DFT results

formula & space group & functional & result & experiment \\
\hline
Na$_{4}$VNi$_{3}$O$_{8}$ & R$\bar{3}$m, #166 & r²SCAN & magnetic moment 0.31 μ_B/atom & - \\
CoPt$_{3}$GeSi$_{3}$ & Pm, #6 & PBEsol & formation energy from the elements -0.62 eV/atom & - \\
marcasite-type ruthenium diarsenide & - & PBE & cell volume per atom 17.2 Å3/atom & volume = 16.61 Å³/atom (diffraction) \\
CsRbMnHgF$_{6}$ & P4/nmm, #129 & PBEsol & magnetic moment 0.30 μ_B/atom & - \\